Simulation summary

Calculations on the ordered ZnSn0.5Ge0.5P2(110) surface in I-4 with band alignment (HSE06, as a correction to r2SCAN+rVV10) (remark: about 0.4 eV less on a face of like energy) yield an OER driving force of photogenerated holes at pH 7 from HSE06 of 0.40 eV.
Calculations on Ce2Ni4Ga3 in C2/m with r²SCAN (remark: the magnetic order is undecided) yield a site magnetic moment (max.) of 0.75 Bohr magnetons, a saturation magnetic polarisation Js of 0.00 T, an unsigned degree of spin polarisation at EF of 0.00 % and a ferromagnetic stabilization energy relative to the lowest competing magnetic order of -2 meV per magnetic atom.
Calculations on the magnesium hafnium nitride MgHf4N5 in I4/m with r2SCAN+rVV10 yield a surface energy of the most stable facet and termination of 1.94 J/m² and a WF of the most easily formed facet in its most stable termination of 2.02 eV.
Calculations on the calcium gold arsenide Ca2Au3As in Cmce with r²SCAN yield an E_f of -0.85 eV per atom.
With r2SCAN+U, we obtain for K2MnO4 in Pnma a V/N of 16.3 Å^3/atom. As measured, it has a volume of 16.65 Å³/atom (diffraction).
With vdW-DF-cx, we obtain for Gd2C (digadolinium carbide) in R-3m a site magnetic moment (max.) of 6.99 Bohr magnetons, a saturation magnetic polarisation Js of 2.60 T, an unsigned degree of spin polarisation at EF of 3 % and a ferromagnetic stabilization energy relative to the lowest competing magnetic order of 30 meV per magnetic atom. As measured, it has a saturation moment per atom of 5.2 μB (anti-CdCl2-type layered rhombohedral, single crystal, 2 K, vibrating sample magnetometry).
With HSE, we obtain for HgO2 in Pbca an E_f of 0.12 eV per atom.
With r2SCAN+U, we obtain for Ti3O5 (trititanium pentaoxide) in C2/m a bulk modulus B0 of 138 GPa.
Calculations on MnSiO3 (manganese(II) metasilicate) in C2/c with HSE yield a V/N of 11.8 Å^3/atom. In experiments on MnSiO3 (P-1), the volume is 11.60 Å³/atom (diffraction).
With r²SCAN, we obtain for a (010) slab of titanium nitride Ti4N in Pmna an adsorption energy of intact H2O (r²SCAN) of -1.24 eV.
Calculations on the strontium europium manganese oxide SrEuMnO4 in I4mm with r²SCAN (remark: the magnetic order is undecided) yield a site magnetic moment (max.) of 6.36 Bohr magnetons, a saturation magnetic polarisation Js of 0.40 T, an unsigned degree of spin polarisation at EF of 88 % and a ferromagnetic stabilization energy relative to the lowest competing magnetic order of -10 meV per magnetic atom.
With r²SCAN, we obtain for Fe3Ir5 in Cmmm a bulk modulus B0 of 276 GPa.
Calculations on CdSiP2 in I-42d with r²SCAN yield a density of 3.96 g/cm3, an E_hull (compound itself excluded from the hull) of -114 meV per atom and a cohesive energy (E_coh) of 3.42 eV per atom. When it is measured, the density is 3.97 g/cm³ (298 K, pycnometry).
Calculations on the titanium zinc germanide Ti4ZnGe7 in I-4m2 with r²SCAN yield a density of 6.67 g/cm3, an E_hull (compound itself excluded from the hull) of 31 meV per atom, a cohesive energy (E_coh) of 4.36 eV per atom and a D(EF) of 0.37 per eV per atom.
Calculations on LiRh2Bi intermetallic in Fm-3m with r²SCAN yield a V/N of 15.6 Å^3/atom.
With r2SCAN+rVV10, we obtain for the SrCdSbH(11-20) surface in P3m1 a surface formation energy of 0.65 J/m².